DFT results

formula & symmetry & case & functional & remark & result & experimental value \\
\hline
PbZrO3 & P21/c & - & PBE0-1/3 & - & theoretical widest DOS gap near the Fermi level E_F 5.266 eV; theoretical occupied-unoccupied gap 5.266 eV & - \\
rhombohedral CaHfN2 & R-3m & Mg_Ca, 1/16 substitution & DFT-HSE06 & - & theoretical widest DOS gap near the Fermi level E_F 1.477 eV; theoretical occupied-unoccupied gap 1.477 eV & - \\
orthorhombic TiSi3C4 & Amm2 & Hf_Ti, 1/6 substitution & GFN1-xTB (tight binding) & - & theoretical widest DOS gap near the Fermi level E_F 0.852 eV; theoretical occupied-unoccupied gap 0.852 eV & - \\
rhombohedral Li2MgCoF6 & R3 & - & DFT-HSE06 & - & theoretical widest DOS gap near the Fermi level E_F 5.236 eV; theoretical occupied-unoccupied gap 5.236 eV; maximum local spin moment 2.728 μB & - \\
monoclinic In3Ga2AlAs6 & Pm & - & DFT-r2SCAN & - & theoretical widest DOS gap near the Fermi level E_F 0.333 eV; theoretical occupied-unoccupied gap 0.333 eV & - \\
PdSe2 & P21/c & Te substituting for Se, 12.5% Te & DFT-HSE06 & - & theoretical widest DOS gap near the Fermi level E_F 0.926 eV; theoretical occupied-unoccupied gap 0.926 eV & undoped PdSe2 (layered pentagonal, Pbca): band gap = 0.5 eV (optical transmission and reflection) \\
trigonal CsCu3O2 & P-3m1 & Pt_Cu, with 11.1% platinum & r²SCAN+rVV10 & doubtful: the moment doesn't fit the electron count, so bands are partly filled on this k-mesh & theoretical widest DOS gap near the Fermi level E_F 1.377 eV; theoretical occupied-unoccupied gap 0.000 eV & - \\
AuSiAs & P1 & Bi substituting for Si (site 2 of 2), 1 in 12 & DFT-r2SCAN & - & theoretical widest DOS gap near the Fermi level E_F 0.393 eV; theoretical occupied-unoccupied gap 0.000 eV & - \\
monoclinic BeP2 & C2/c & Co_P (site 1 of 5), 1/48 substitution & DFT-HSE06 & doubtful: the step to a band edge, which was taken from another method's bands, may not hold here & theoretical widest DOS gap near the Fermi level E_F 1.442 eV; theoretical occupied-unoccupied gap 1.442 eV & - \\
CdZn7S6Te2 & P3m1 & neutral S vacancy (site 6 of 6), 48-atom cell & HSE03 & - & theoretical widest DOS gap near the Fermi level E_F 0.727 eV; theoretical occupied-unoccupied gap 0.727 eV & - \\
Cs2CrHg2Br4 & I4/mmm & - & PBEsol0 & - & theoretical widest DOS gap near the Fermi level E_F 2.536 eV; theoretical occupied-unoccupied gap 2.536 eV; maximum local spin moment 3.636 μB & - \\
rhombohedral CdCN2 & R-3m & - & mBJ & - & theoretical widest DOS gap near the Fermi level E_F 3.961 eV; theoretical occupied-unoccupied gap 3.961 eV & - \\